DFT results

compound	space group	case	functional	theoretical smallest valence-to-conduction band gap at the same k-point [eV]	experiment
LaNbO4	I41/a	(001) surface, 11.5 Å film	PBE	4.009	LaNbO4 (C2/c): optical gap = 4.35 eV (from a fit that allows for excitons, at an unstated temperature, by diffuse reflectance, on a powder)